Crystal	Space group	Case	Method	Atomic volume [Å^3/atom]	measured
tungsten molybdenum oxide W₂MoO₉	Cmmm, No. 65	-	DFT (PBE)	15.3	-
TiSi₇C₈	P3m1, No. 156	-	GFN1-xTB (tight binding)	11.3	-
TiO2-II	Pbcn	+1.6% uniaxial strain along [001]	MACE-MPA-0 (machine-learned potential)	10.6	unstrained TiO2 (P42/mnm): volume = 10.41 Å³/atom (diffraction)
Ca-Ga compound Ca₃Ga	Fm3̄m, No. 225	6 GPa	BLYP	26.0	-
cesium bismuth fluoride CsBiF₄	R3̄m, No. 166	-	DFT (PBEsol)	19.5	-
HfTa3NbC5	Imm2	+0.75% biaxial strain in the (001) plane	PET-OMat-S (machine-learned potential)	11.6	-
tantalum tungsten molybdenum phosphide TaWMoP₃	Cm, No. 8	-	vdW-DF-cx	14.9	-
YSc3Al3N7	R3m	-	DFT-LDA	10.1	-
HfTi3O8	P2	+2.25% biaxial strain in the (001) plane	GFN1-xTB (tight binding)	9.9	-
CsYO2	P63/mmc	at 1.5 GPa	DFT (PBEsol)	17.6	-
lutetium tantalum oxide LuTaO₄	P4̄m2, No. 115	15 GPa	DFT (PBE)	10.7	LuTaO4 (P2/c) at ambient pressure: volume = 11.92 Å³/atom (diffraction)
MoSSe	P6̄m2, No. 187	-	PBE+D3(BJ)	18.4	-